First-principles data

BCl5GeH3NSi (#11), at 1 GPa | r2SCAN-L | calculated Eg^dir 5.203 eV
C4H6N6S3 (#15) | HSE06+D3 | calculated band gap 2.92 eV
CdMg2S4Zn (#156), +2.4% biaxial strain in the (0001) plane, other dimensions held | LAK | calculated band gap 2.72 eV
BaKP (#216) | r²SCAN | volume 37.1 A^3/atom
NiO4Sr2 (#139), no spin | v2-sregTM | electronic DOS in a window of about ±0.4 eV centered on the Fermi energy 1.006 states/eV per atom
NbS4Se4W3 (#44) | rVV10 | volume 20.4 A^3/atom
Nb5Sn (#65) | PBEsol (remark: without LO-TO splitting) | maximum zone-center phonon frequency (no LO-TO splitting) 251 cm^-1
TiCoPtAl (I-4m2) | rev-vdW-DF2 (remark: doubtful: it includes the strain energy of another functional's geometry) | heat of formation -0.79 eV atom⁻¹
hexagonal close-packed Ar, at 1 GPa | HISS | calculated Eg^dir 11.35 eV | hole effective mass (harmonic mean over directions) 2.531 m_0 [experiment: Ar (Fm-3m) at ambient pressure: band gap 14.15 eV]
Bi2Sb4SeTe8 (#8), +1.2% biaxial strain in the (001) plane | TPSSh | calculated band gap 0.54 eV
Sr2ZnAsPO8 (R3m) | MACE-MPA-0 (machine-learned potential) | lowest ω_opt(Γ) (< 0 if imaginary) -76.09 cm^-1
Co3IrGe4 (C2/m) | r²SCAN | electronic DOS in a window of about ±0.2 eV centered on the Fermi energy 0.500 states/eV per atom